Compound	Symmetry	Case	Method	Result	measured
CoFeIn2Ti4	P-1, no. 2	-	PET-OMat-S (machine-learned potential)	arithmetic mean of the Voigt and Reuss shear moduli 35.38 GPa; aggregate Young's modulus Y (VRH) 94.66 GPa; ω_max(Γ) of the simulation cell 286.9 1/cm; mixing energy relative to Ti2CoIn and Ti2FeIn in the C2/m structure 4.404 meV atom⁻¹; Poisson's ratio (Hill) 0.338; aggregate compressional wave velocity VP 4.683 km s⁻¹	-
NOZr3	R-3, no. 148	neutral N vacancy defect, 30-site supercell	DFT-r2SCAN	density of states within about 0.4 eV of the Fermi energy 0.425 states/eV per atom	-
Sc2Ni2Zn	Immm	(010) surface, 5.1 Å film	DFT-r2SCAN	specific surface energy 1.86 J/m²	-
alpha-germanium telluride	R3m, no. 160	-	DFT-PBEsol	theoretical widest gap in the density of states around EF 0.396 eV; theoretical energy gap between occupied and unoccupied states 0.396 eV	band gap = 0.6 eV (distorted rock salt)
Mg3Sc3Pd2Au	P-62m	(10-10) surface, 18.7 Å film	DFT-HSE06	density of states within about 0.2 eV of the Fermi energy 0.641 states/eV per atom	-
stannite copper zinc germanium selenide	-	Ir at the Cu position, 1/8 substitution	PET-OMat-S (machine-learned potential)	substitution energy 2.11 eV	-
CuGe2P3	Imm2, no. 44	(010) facet, film thickness 11.3 Å	SevenNet-l3i5 (machine-learned potential)	specific surface energy 0.76 J/m²	-
CdHgMgTe3	Cm, no. 8	-	DFT-r2SCAN	theoretical energy gap 1.13 eV	-
CoCu4Pb2Se8Zn	Amm2, no. 38	-	DFT-PBEsol	volume per atom 22.8 Å³ per atom	-
strontium dialuminate	C2/c, no. 15	In at the Al position (site 1 of 2), 1/16 substitution	HISS	theoretical widest gap in the density of states around EF 6.276 eV; theoretical energy gap between occupied and unoccupied states 6.276 eV	SrAl4O7 (C2/c): optical gap = 5.11 eV (powder, doped with 15% Dy3+, combustion synthesis, UV absorption)
Ti2ZnAl	P4/mmm	-	PBEsol+DMFT	maximum PM-phase persistent d-shell moment 0.364 μB; largest instantaneous d-shell magnetic moment 1.714 μB; quasi-particle mass in units of the bare band mass 1.401	-
B2CuO6Sn	P-1, no. 2	-	vdW-DF-cx	maximum local spin moment 0.620 μB	-